Computed values

PBEsol predicts that Sc$_{3}$Zr$_{5}$Co$_{4}$Si$_{8}$ (space group Pm) has a cell volume per atom of 15.7 Å³ per atom.

r²SCAN+U gives KLiMn$_{2}$Si$_{4}$O$_{12}$ (space group C2) a cell volume per atom of 11.9 Å³ per atom. As measured, KLiMn2Si4O12 (C2/m) has a volume of 11.74 Å³/atom (diffraction).